DFT results

MgPt2Sn2 (C2/m) / r2SCAN meta-GGA / Fermi-level DOS including spin-orbit effects: 0.26 per eV per atom
Mg4In5 intermetallic (I4/mmm) / r2SCAN meta-GGA / d_NN(Mg–In): 3.16 Å
samarium iridium oxide (Sm6IrO12) (R-3) / r²SCAN shifted to the HSE06 gap (remark: 4f levels left out) / theoretical energy difference ΔE (absorption onset minus band gap): 0.09 eV / direct optical absorption onset E_onset at 10 μm⁻¹: 2.35 eV / optical absorption coefficient for vertical transitions at a wavelength of 589 nm: 0.00 per μm / photovoltaic efficiency limit of a 0.5 μm film from direct optical transitions: 17.7 %
TiFe3 intermetallic (Cmcm) / r2SCAN meta-GGA / magnetic moment at the Ti site: -0.98 μ_B
strontium cobalt silicide (SrCo2Si2) (Cmcm) / r2SCAN meta-GGA / average volume per atom: 18.3 A^3/atom
Y2RhPd intermetallic (P4/mmm) / r2SCAN meta-GGA / mean Bader effective charge Q_B of Y: 1.63 e / mean Bader effective charge Q_B of Rh: -1.73 e / mean Bader effective charge Q_B of Pd: -1.53 e
CsCuThSe3 (Cmcm) / r²SCAN+rVV10 shifted to the HSE06 gap / long-wavelength refractive index: 2.39 / optical permittivity ε_opt: 5.72 / real part of the complex refractive index at 589 nm: 2.56 / Δn(λ → ∞): 0.209 / birefringence at a wavelength of 589 nm: 0.283 / direct optical absorption onset E_onset at 1 μm⁻¹: 3.00 eV
YSc2S2 (R-3m) / r2SCAN meta-GGA / magnetic moment at the Sc site: 0.18 μ_B
MgZr2Nb intermetallic (P4/mmm) / r2SCAN meta-GGA / interband ε_2 at 3 eV: 18 / interband ε_2 at 5 eV: 9.7
Sc2HfCo3 intermetallic (P4/mmm) / r2SCAN meta-GGA / magnetic moment per atom: 0.21 μB per atom
francium zinc fluoride (Fr2Zn3F8) (C2/m) / r2SCAN meta-GGA / 3d orbital population per Zn atom (occupied states): 10 / DOS-weighted average of E − E_VBM over occupied Zn 3d states: -2.99 eV / 2p orbital population per F atom (occupied states): 5.8 / DOS-weighted average of E − E_VBM over occupied F 2p states: -2.38 eV
CuCsSbSe3 (P2_1/m) / r²SCAN+rVV10 / partial DOS of Cu 3d states at E_F per eV and Cu atom: 0.48 / partial DOS of Sb 5s states at E_F per eV and Sb atom: 0.47 / partial DOS of Sb 5p states at E_F per eV and Sb atom: 0.036 / partial DOS of Se 4p states at E_F per eV and Se atom: 0.76
Y3Ru4Ga4 intermetallic (I-43m) / r2SCAN meta-GGA / 4d orbital population per Y atom (occupied states): 1.9 / Y 4d-band center vs. E_F (occupied states): -2.22 eV / 4d orbital population per Ru atom (occupied states): 7.4 / Ru 4d-band center vs. E_F (occupied states): -2.25 eV / 4s orbital population per Ga atom (occupied states): 1.1 / Ga 4s-band center vs. E_F (occupied states): -6.84 eV
silver chromium tantalum sulfide (Ag2Cr3TaS8) (R-3m) / r2SCAN meta-GGA / magnetic moment per atom: 0.00 μB per atom
cesium rubidium holmium chloride (Cs2RbHoCl6) (P2_1/c) / r²SCAN+rVV10 (remark: 4f levels left out) / theoretical VBM–CBM gap: 6.00 eV
SrCu2Ga (P63/mmc) / r2SCAN meta-GGA / average volume per atom: 20.7 A^3/atom [measured: SrCu2Ga (R-3m): volume = 20.96 Å³/atom (diffraction)]
ScNi4Cu8 intermetallic (I4/mmm) / r2SCAN meta-GGA / unsigned quadrupole coupling constant (QCC) of Ni: 9.86 MHz / highest zero-field quadrupole resonance frequency of the Ni nuclei: 5.38 MHz
barium nickel arsenide (BaNi6As2) (P4/mmm) / r2SCAN meta-GGA / CIELAB lightness L*: 80 / redness (a*): 1 / yellowness (b*): 10 / C*: 10
PdAu2 intermetallic (C2/m) / r2SCAN meta-GGA / K_0: 164 GPa
Ca3Pd2In3 intermetallic (P-62m) / r2SCAN meta-GGA / theoretical VBM–CBM gap: 0.00 eV
Ba2FeO3F (P4/nmm) / r²SCAN+U / largest on-site spin moment (sphere-integrated): 3.78 μ_B
distrontium germanide (Fm-3m) / r2SCAN meta-GGA / r2SCAN band gap without spin-orbit coupling: 0.56 eV
Rb3KIn2Br6 (C2/m) / r²SCAN with spin–orbit coupling / spin splitting ΔE_VB: 0.00 meV / spin-splitting parameter α of the valence band: 0.00 eV Å / energy separation of the spin-split conduction bands: 0.00 meV / conduction-band spin-splitting coefficient α: 0.00 eV Å
calcium lanthanum thorium nitride (CaLa2ThN4) (I4/mmm) / r2SCAN meta-GGA / mean Bader effective charge Q_B of Ca: 1.46 e / mean Bader effective charge Q_B of La: 1.82 e / mean Bader effective charge Q_B of Th: 2.32 e / mean Bader effective charge Q_B of N: -1.86 e